Computed values

When monoclinic In2GaAlAsP3 (Cm) is calculated with GFN1-xTB (tight binding), the cell volume per atom is 24 Å3/atom.
When LiGdAg2 (P4/mmm) is calculated with LAK, the cell volume per atom is 24 Å3/atom.
When triclinic GaAl3B2As6 (P1) is calculated with MACE-MPA-0 (machine-learned potential), the cell volume per atom is 20 Å3/atom.
When rhombohedral Ge5Si2C3 (R3m) is calculated with DFT (PBE), the cell volume per atom is 16 Å3/atom.
We ran DFT (PBE) on YGaO3 (R-3c) and found that its cell volume per atom is 11 Å3/atom.
We ran CHGNet 0.3.0 (machine-learned potential) on monoclinic TiGe2O6 (C2) and found that its cell volume per atom is 16 Å3/atom.
We ran PET-MAD-S 1.6 (machine-learned potential) on tetragonal W2S5O (I4/mmm) and found that its cell volume per atom is 23 Å3/atom.
When rhombohedral GeSb2Te4 (R3m) is calculated with DFT-LDA, the cell volume per atom is 30 Å3/atom.
When B2 RuTi (Pm-3m) is calculated with DFT (PBEsol), the cell volume per atom is 14 Å3/atom. When it is measured, the volume is 14.42 Å³/atom (diffraction).
We ran r2SCAN meta-GGA on monoclinic titanium silicide TiSi2 (P21/m) and found that its cell volume per atom is 14 Å3/atom. As measured, TiSi2 (Fddd) has a volume of 14.14 Å³/atom (diffraction).
When rhombohedral Sr2OS (R-3m) is calculated with DFT (PBE), the cell volume per atom is 22 Å3/atom.
When monoclinic Cd4S2TeSe (Pm) is calculated with DFT (PBEsol), the cell volume per atom is 28 Å3/atom.